formula & space group & case & functional & remark & top optical phonon [cm-1] & observed \\
\hline
WGe & P4/nmm & - & PBEsol & without LO-TO splitting & 230 & - \\
W2GaC & P63/mmc & - & MACE-MPA-0 (machine-learned potential) & without LO-TO splitting & 385 & - \\
La1 Re1 Si2 & Cmcm, No. 63 & - & SevenNet-0 (machine-learned potential) & without LO-TO splitting & 310 & - \\
Cl2 I1 In1 & C2/m, No. 12 & - & r2SCAN+D3(BJ) & without LO-TO splitting & 362 & - \\
Au1 La1 Mn2 & R3m, No. 160 & - & r2SCAN & not the ground state; without LO-TO splitting & 216 & - \\
monoclinic HfO$_{2}$ & P2$_{1}$/c, No. 14 & ε_[001] = +1%, uniaxial & r2SCAN & without LO-TO splitting & 783 & unstrained HfO2 (monoclinic, P21/c): highest zone-centre phonon 774 cm⁻¹ (highest Raman-active mode, Raman spectroscopy) \\
Cu4 Mg1 Zr1 & F-43m, No. 216 & - & SevenNet-l3i5 (machine-learned potential) & without LO-TO splitting & 311 & - \\
K1 Na2 P1 & Pmmn, No. 59 & biaxially strained by +1.5% in the (001) plane & PBEsol & without LO-TO splitting & 226 & - \\
Hg1 Se1 Te2 Zn2 & Imm2, No. 44 & - & HSE06 & without LO-TO splitting & 195 & - \\
wurtzite AlSb & - & - & r2SCAN & without LO-TO splitting & 325 & AlSb (F-43m): highest zone-centre phonon 319 cm⁻¹ (infrared reststrahlen reflectivity) \\
Ag1 Ge1 Zn1 & F-43m, No. 216 & - & HSE06 & without LO-TO splitting & 164 & - \\
Ag2 Ba1 Mg1 O8 V2 & P-3, No. 147 & - & HSE06 & without LO-TO splitting & 911 & - \\
A-type Y2O3 & P-3m1 & at 8 GPa & PBEsol & without LO-TO splitting & 533 & Y2O3 (Ia-3) at ambient pressure: highest zone-centre phonon 592 cm⁻¹ (powder, Raman) \\
Ba1 N2 Ti1 & I-42d, No. 122 & P = 10 GPa & r2SCAN & without LO-TO splitting & 900 & - \\
ordered ZrIn$_{0.5}$Al$_{0.5}$ & I-4m2, No. 119 & - & MACE-MPA-0 (machine-learned potential) & without LO-TO splitting & 177 & - \\
Cu1 Lu1 O2 & R-3m, No. 166 & - & MACE-MPA-0 (machine-learned potential) & without LO-TO splitting & 624 & - \\